Calculated properties

crystal & symmetry & system & method & remark & workfunction [eV] & observed \\
\hline
MgScRhPt intermetallic & F-43m & (110) surface plane, 8.9 Å thick film & r²SCAN+SOC & - & 4.16 & - \\
titanium ditelluride & P6$_{3}$mc & ultrathin sheet, layer number N = 1 & vdW-DF-cx & - & 4.99 & TiTe2 (1T-CdI2 type, P-3m1): work function 5.5 eV ((001) face, very-low-energy electron diffraction) \\
ScZr5N6 & C2/m & (010) surface, 14.5 Å film & PBEsol & - & 2.68 & - \\
indium gold antimonide (InAu$_{2}$Sb) & P4/mmm & (110) surface plane, 8.4 Å thick film & PBEsol & doubtful & 4.31 & - \\
IrPtGe4 & - & (110) film, about 8 Å thick, with Co for the outermost Ir & HSE06 & - & 4.84 & - \\
Sr$_{3}$PdSn$_{3}$Bi$_{2}$ intermetallic & P-62m & (10-10) surface plane, 7.1 Å thick film & WC & doubtful & 2.35 & - \\
IrRh$_{2}$ intermetallic & I4$_{1}$/amd & (001) surface plane, 17.1 Å thick film & PBEsol & - & 5.47 & - \\
Mg$_{3}$Ir$_{2}$Ag intermetallic & P4/mmm & (110) surface plane, 11.2 Å thick film & r²SCAN+rVV10 & - & 4.47 & - \\